Computed values

[PBE] Co6NbTa [P4/mmm], at 8 GPa: cell length a = 3.600 Å, unit cell dimension c = 7.200 Å, mass density = 11.16 g/cm3, mean distance to the closest neighbouring atom = 2.543 Å, shortest Ta–neighbor distance in the first coordination shell = 2.546 Å, longest Ta bond length in the first coordination shell = 2.549 Å
[SCAN] Ni2CoRu2Si10 [R3m] (remark: doubtful: it includes the strain energy of another functional's geometry): formation enthalpy = -0.36 eV/atom
[PBEsol] LaS2 [P4/nmm], on the lattice of ErS2: computed band gap = 0.00 eV
[PBE+D3(BJ)] InAgCl4 [C2/m], +1.5% biaxial strain in the (100) plane: cell length a = 11.70 Å, lattice parameter b = 3.876 Å, unit cell dimension c = 6.917 Å, mass density = 3.951 g/cm3, mean distance to the closest neighbouring atom = 2.569 Å, shortest In–neighbor distance in the first coordination shell = 2.482 Å
[HSE06] Cd2SnS2Se [P3m1]: computed band gap = 0.00 eV
[PBE+D3(BJ)] InLiO2 [R-3m], +1.5% uniaxial strain along [0001]: computed direct gap E_g,dir = 2.335 eV
[PBE] Mg4PdO6 [R-3c]: lowest q = 0 optical phonon frequency ν_opt (minus sign if imaginary) = -105.4 1/cm, one-third of the trace of the high-frequency dielectric tensor = 5.410, direction-averaged n(0) = 2.326
[HSE06] Sc2O3 [R-3c]: computed direct gap E_g,dir = 6.178 eV; vs measured: Sc2O3 (Ia-3): optical gap = 5.65 eV (polycrystal, Tauc analysis of the UV absorption edge)
[PBEsol] NiMnFe [P3m1]: formation enthalpy = 0.01 eV/atom
[MACE-MPA-0 (machine-learned potential)] AlGaP2 [R3m], +4.5% biaxial strain in the (0001) plane: strain energy = 45.72 meV atom⁻¹, mean biaxial stress (tension positive) = 7.343 GPa
[LDA] Rb4Br3Cl [Im-3m], on the lattice of Cs4Br3Cl: computed band gap = 3.57 eV
[rev-vdW-DF2] MoW3Te8 [Pm], +1.12% shear strain between [001] and [100]: density of electronic states g(E) within roughly 0.4 eV on either side of the Fermi level = 0.309 states/eV per atom
[MACE-MPA-0 (machine-learned potential)] HfSi2GeO8 [P-1]: formation enthalpy = -2.68 eV/atom
[PBEsol] Mn3MgLi2O8 [R-3m], -2.4% uniaxial strain along [0001]: average volume per atom = 9.6 A^3/atom
[PBE] WMo2N3 [Cm]: density of electronic states g(E) within roughly 0.4 eV on either side of the Fermi level = 0.471 states/eV per atom, configurational energy relative to the ordered C2/m structure containing 50% unlike pairs = 0.707 meV atom⁻¹
[LAK] WMoTe4 [P21/m]: density of electronic states g(E) within roughly 0.4 eV on either side of the Fermi level = 0.262 states/eV per atom